DFT results

1. Al4P3Sb (P-4m2): r2SCAN calculated energy gap 0.93 eV
2. Na2IrF6 (P-31m), at 15 GPa: MS-B86bl (remark: doubtful: the result may owe much to the strain of another method's geometry) calculated energy gap 0.00 eV
3. CdBe2S3 (Cc), on the lattice of MgBe2S3: LC-ωPBE calculated energy gap 8.73 eV
4. BeLi2SiTe4 (I-42m): HSE06 calculated energy gap 1.54 eV
5. Co2WSi3 (P-4m2), +0.8% biaxial strain in the (001) plane: r2SCANh calculated energy gap 0.82 eV
6. Sc2Ir2Al (Immm): HSE06 calculated energy gap 0.00 eV
7. h-BN (P63/mmc), -3.6% uniaxial strain along [1-100], other dimensions held: HSE06@PBE calculated energy gap 4.97 eV [expt.: unstrained BN (hexagonal, P63/mmc): band gap = 6.4 eV (approximate)]
8. In3GaAsSb3 (R3m), +1.6% biaxial strain in the (10-10) plane: AM05 calculated energy gap 0.00 eV
9. Nb6Fe7 (R-3m): HISS calculated energy gap 0.00 eV
10. La4PSe3 (I4/mmm), +1.5% biaxial strain in the (001) plane: HSE06 calculated energy gap 0.00 eV
11. MgZn2Bi2 (P-3m1): WC calculated energy gap 0.00 eV
12. RbCr5S8 (C2/m), +1.5% biaxial strain in the (001) plane: GW (G₀W₀@r2SCAN) calculated energy gap 1.79 eV
13. TaMo2B2 (P4/mbm), +2.4% biaxial strain in the (001) plane: HSE06 calculated energy gap 0.00 eV
14. MgMnCu4Zn2 (P4/mmm), -1.5% biaxial strain in the (100) plane: PBEsol calculated energy gap 0.00 eV
15. B20 CoGe (P213), +1.5% biaxial strain in the (111) plane: PBEsol calculated energy gap 0.00 eV [expt.: unstrained CoGe (P213): band gap = 0 eV (metallic, no gap)]
16. In2GaAs3 (C2/m), -2% biaxial strain in the (001) plane: PBEsol calculated energy gap 0.00 eV
17. CO2 (Pa-3), at 2 GPa: DD-RSH-CAM calculated energy gap 12.47 eV
18. Sc4TiSe3 (Cmmm): PBEsol (remark: not the ground state) calculated energy gap 0.00 eV
19. FeAgO4 (I-4), -0.8% biaxial strain in the (100) plane: HSE06 (remark: doubtful) calculated energy gap 0.62 eV
20. HfIrSn (F-43m): HSE06 calculated energy gap 0.00 eV
21. chalcopyrite ZnGeAs2 (I-42d), at 0.5 GPa: B1WC calculated energy gap 1.16 eV [expt.: ZnGeAs2 (chalcopyrite, I-42d) at ambient pressure: band gap = 1.15 eV (at Γ)]
22. Zr3PO (R3c), R3 order with 100% unlike pairs: r2SCAN calculated energy gap 0.00 eV
23. CuAsN2 (I-42d), on the lattice of CuPN2: HSE06 calculated energy gap 2.54 eV
24. NaMnO2 (P2/c), +0.75% uniaxial strain along [001]: HSE06 calculated energy gap 3.48 eV